In experiments on GeTe (R3m), the shear modulus is 23.4 GPa (ultrasonic pulse-echo time of flight), the Young's modulus is 50.9 GPa (resonant ultrasound spectroscopy at room temperature) and the Poisson's ratio is 0.25 (rhombohedral, ceramic, 300 K, derived from ultrasonic sound velocities).
Q: What does r2SCAN0 give for α-GeTe in R3m?
A: The isotropic shear modulus is 23.7 GPa, the isotropic Young's modulus is 56.9 GPa, the isotropic Poisson's ratio is 0.200, the elastic constant C11 is 93.6 GPa, the elastic constant C12 is 21.8 GPa and the elastic constant C13 is 19.4 GPa.

As measured, MgCu2 (Fd-3m) has a shear modulus of 36 GPa (Voigt average from measured stiffnesses), a C11 of 123 GPa and a C12 of 71.7 GPa.
Task: estimate the DFT (LDA) result for C15 MgCu₂.
Answer: isotropic shear modulus 45.5 GPa, isotropic Young's modulus 121 GPa, isotropic Poisson's ratio 0.328, elastic constant C11 163 GPa, elastic constant C12 93.7 GPa and elastic constant C13 93.7 GPa